AlSBr [R3m]
functional: r2SCAN+D3(BJ)
total-energy difference E − E_P21/m: 8.03 meV/atom

TlNbF8 [Amm2]
functional: PET-MAD-S 1.6 (machine-learned potential)
formation energy from the elements: -2.77 eV per atom

NpAl$_3$ [Pm$\bar{3}$m, #221], +3% uniaxial strain along [110]
functional: LDA (VWN)
remark: not the ground state
DOS within ~0.2 eV of E$_F$: 2.000 states/eV per atom
average Fermi velocity: 1.157 10⁵ m/s
spin polarisation near the Fermi level: 73.86 %
largest local magnetic moment (spin contribution): 3.346 μ_B
experiment: unstrained NpAl3 (AuCu3 type, Pm-3m): ordered moment 1.2 μB (for Np, neutron diffraction or Mössbauer)

La$_2$PdZnAs$_2$O$_2$ [P$\bar{4}$m2, #115]
functional: LAK
DOS within ~0.2 eV of E$_F$: 0.438 states/eV per atom

silicon dioxide [Ama2, #40], at 4 GPa
functional: r2SCAN
volume per atom: 13.4 Å³ per atom
experiment: SiO2 (P3121) at ambient pressure: volume 12.62 Å³/atom (diffraction)

ScAgSn2Se4 [P1]
functional: r2SCAN
formation energy from the elements: -0.80 eV per atom

Cd$_7$HgS$_7$Se [R3m, #160]
functional: r2SCAN
volume per atom: 26.0 Å³ per atom

Cd$_5$SnS$_5$Se [Cm, #8], on the lattice of Cd5ZnS5Se
functional: GLLB-SC
directionally averaged hole effective mass (harmonic mean): 1.875 mₑ